Simulation summary

Experimentally, InTaO4 (P2/c) has a volume of 11.98 Å³/atom (diffraction). Within MS0, wolframite InTaO₄ (P2/c, No. 13) is found to have an average volume per atom of 12.2 Å3/atom.
Within r2SCAN+rVV10, WNbS₂Se₂ (Cm, No. 8) is found to have an average volume per atom of 20.0 Å3/atom.
Within WC, BaSrTe2 (P4/mmm) (-2% uniaxial strain along [001]) is found to have an average volume per atom of 38.5 Å3/atom.
stannite Cu₂CdSnTe₄ (-1.6% uniaxial strain along [001]) was studied in HSE06 hybrid DFT, where its average volume per atom equals 30.4 Å3/atom.
Within HSE12s, Pb₂SnS₃ (Immm, No. 71) (+1.5% biaxial strain in the (010) plane) is found to have an average volume per atom of 26.5 Å3/atom.
Mo₅Ru (P4/mmm, No. 123) was studied in DFT (PBEsol), where its average volume per atom equals 15.1 Å3/atom.
Within DFT (PBEsol), Ti₂Mg (C2/m, No. 12) is found to have an average volume per atom of 18.3 Å3/atom.
SrLa₂S₂F₄ (I4/mmm, No. 139) (-1% biaxial strain in the (001) plane) was studied in HSE06 hybrid DFT, where its average volume per atom equals 17.9 Å3/atom.
Au₂Cu₂In (C2/m, No. 12) was studied in r2SCAN+SOC, where its average volume per atom equals 15.8 Å3/atom.
Within DFT (PBEsol), ScAg3As2O8 (C2/m) (+1% uniaxial strain along [010]) is found to have an average volume per atom of 13.2 Å3/atom.
Within HSE06 hybrid DFT, Au₃PtGa₄ (P4/mmm, No. 123) is found to have an average volume per atom of 16.7 Å3/atom.
Within PET-MAD-S 1.6 (machine-learned potential), AlBP₂ (P3m1, No. 156) is found to have an average volume per atom of 15.9 Å3/atom.
Mg₅ZnO₆ (P4/mmm, No. 123) (+1% biaxial strain in the (001) plane) was studied in PET-MAD-S 1.6 (machine-learned potential), where its average volume per atom equals 9.5 Å3/atom.
Within PET-OMAD-S (machine-learned potential), In₄BiSb₂Se (I-42m, No. 121) (+1% biaxial strain in the (100) plane) is found to have an average volume per atom of 34.9 Å3/atom.
Sc₂Rh₃In₂ (R-3m, No. 166) was studied in HSE12s, where its average volume per atom equals 18.1 Å3/atom.
Within r2SCAN meta-GGA, Zn₂GaAl₃O₈ (R-3m, No. 166) is found to have an average volume per atom of 9.6 Å3/atom.
Al3PAsSb (P3m1) was studied in optPBE-vdW, where its average volume per atom equals 24.9 Å3/atom.
Within MS0, SnGe (R-3m, No. 166) (at 2 GPa) is found to have an average volume per atom of 27.9 Å3/atom.
Within r2SCAN+D3(BJ), Sb₄Se₄BrCl₃ (P3m1, No. 156) (-1.2% uniaxial strain along [1-100]) is found to have an average volume per atom of 28.5 Å3/atom.
MgAl₂GeN₄ (Pm, No. 6) was studied in mBEEF, where its average volume per atom equals 10.9 Å3/atom.
Zr2TaC3 (Immm) was studied in r2SCAN meta-GGA, where its average volume per atom equals 12.3 Å3/atom.
Within EAM (force field), MgAu₂Al (Fm-3m, No. 225) is found to have an average volume per atom of 18.3 Å3/atom.
Within PET-OMat-S (machine-learned potential), cubic MnZrF₆ (-0.5% biaxial strain in the (001) plane) is found to have an average volume per atom of 17.9 Å3/atom.
Within PET-OMAD-S (machine-learned potential), Ba2SrB2O6 (R-3m) is found to have an average volume per atom of 14.7 Å3/atom.
CeSH (P6₃/mmc, No. 194) was studied in DFT-LDA, where its average volume per atom equals 15.5 Å3/atom.
Within SevenNet-0 (machine-learned potential), Mg₂Mn₅Se₂Te₅ (R3m, No. 160) (remark: not the ground state) is found to have an average volume per atom of 30.9 Å3/atom.
BaLaNO (R3m, No. 160) (+1% biaxial strain in the (10-10) plane) was studied in r2SCAN meta-GGA, where its average volume per atom equals 20.2 Å3/atom.
Within WC, MgCdSSe (P3m1) (at 1.5 GPa) is found to have an average volume per atom of 24.8 Å3/atom.
Within vdW-DF3-opt1, MgHg₂Zn₃Te₆ (P3m1, No. 156) (-1.2% uniaxial strain along [0001]) is found to have an average volume per atom of 31.2 Å3/atom.
Within DFT (PBEsol), Sc₄HfZrCo₆ (I4/mmm, No. 139) is found to have an average volume per atom of 14.9 Å3/atom.
Experimentally, unstrained SiS2 (I-42d) has a volume of 21.34 Å³/atom (diffraction). CdI2-type SiS₂ (P-3m1, No. 164) (+3% biaxial strain in the (0001) plane) was studied in r2SCAN+D3(BJ), where its average volume per atom equals 19.0 Å3/atom.
Within PET-OMAD-S (machine-learned potential), PtAu₄ (I4/m, No. 87) (-1.5% biaxial strain in the (100) plane) is found to have an average volume per atom of 16.4 Å3/atom.